{"compound": "MnBi₂Te₄", "space_group": "R3̄m", "system": "ultrathin sheet, 1 layer", "method": "optB88-vdW", "max. atomic spin moment ms [μB]": 4.278}
{"compound": "Cs₂MoTlF₆", "space_group": "Fm3̄m", "method": "HSE06@PBE", "max. atomic spin moment ms [μB]": 2.453}
{"compound": "ordered Ge₀.₅Sn₀.₅O₂", "space_group": "Cmmm", "system": "vanadium at the germanium position, 1 in 4", "method": "r2SCAN", "remark": "doubtful", "max. atomic spin moment ms [μB]": 0.802}
{"compound": "ramsdellite MnO₂", "system": "(001) surface plane, 4.6 Å film", "method": "PW91", "remark": "not the ground state", "max. atomic spin moment ms [μB]": 2.815}
{"compound": "LiCoF₄", "space_group": "P2₁/c", "system": "(010) surface plane, 7.2 Å film", "method": "HSE06", "remark": "not the ground state", "max. atomic spin moment ms [μB]": 3.050}
{"compound": "MnPS3", "space_group": "C2/m", "method": "LDA", "max. atomic spin moment ms [μB]": 3.994, "observed": "ordered moment = 4.43 μB (monoclinic layered, antiferromagnetic, for Mn, neutron powder diffraction)"}
{"compound": "CdCl2-type NiI₂", "system": "ultrathin sheet, 1 layer", "method": "LDA", "remark": "not the ground state", "max. atomic spin moment ms [μB]": 1.167}
{"compound": "MnNi₃F₈", "space_group": "P2/m", "method": "PBEsol", "max. atomic spin moment ms [μB]": 4.400}